DFT results

RhAsTe (010) in P2_1/c, #14, 12.3 Å film; HSE06; computed electronic band gap: 0.4 eV
CoCu2 (001) in I4/mmm, #139, 5.5 Å film; LDA; computed electronic band gap: 0.0 eV
NaO in P63/mmc; BLYP+D3; computed electronic band gap: 1.9 eV
Ca2In2S5 in P-3m1, #164; HSE06+D3; computed electronic band gap: 1.7 eV
InSeO3F in P-1, #2; HSE06; computed electronic band gap: 4.7 eV
V2RhGa (100) in I4/mmm, #139, 10.3 Å film; HSE06; computed electronic band gap: 0.0 eV
ordered In0.4Ga0.6P (100) in I-4m2, #119, 4.0 Å film; HSE06; computed electronic band gap: 2.3 eV [expt.: In0.4Ga0.6P (alloy, F-43m): band gap = 1.85 eV (approximate, 30-35 nm film made by In ion implantation into GaP(111) and annealing)]
YbNbO4 (ytterbium niobate) in I4_1/amd, #141; r2SCAN0 (remark: 4f levels left out); computed electronic band gap: 6.8 eV [expt.: YbNbO4 (C2/c): optical gap = 4.9 eV (from a fit with excitons, not a Tauc plot, at room temperature, by diffuse reflectance, on a powder)]
Ti5V7 (10-10) in P-3m1, #164, 4.3 Å film; HSE06; computed electronic band gap: 0.0 eV
PrMnGe in P4/nmm, #129; HSE06; computed electronic band gap: 0.0 eV
YNbN2O in Ima2, #46; r2SCAN; computed electronic band gap: 1.7 eV
Ag2CuSbTe4 in I-42m, (100) surface, 12.4 Å film; r2SCAN; computed electronic band gap: 0.0 eV
In4GeS3 (100) in I4/mmm, #139, 13.9 Å film; HSE06; computed electronic band gap: 0.0 eV
V4GeSiN2 (11-20) in P-6m2, #187, 7.3 Å film; r2SCAN; computed electronic band gap: 0.0 eV
YScInN3 (010) in Pmmn, #59, 7.1 Å film; HISS; computed electronic band gap: 2.8 eV
CaMgGa2Al (100) in I-4m2, #119, 4.2 Å film; HSE06; computed electronic band gap: 0.0 eV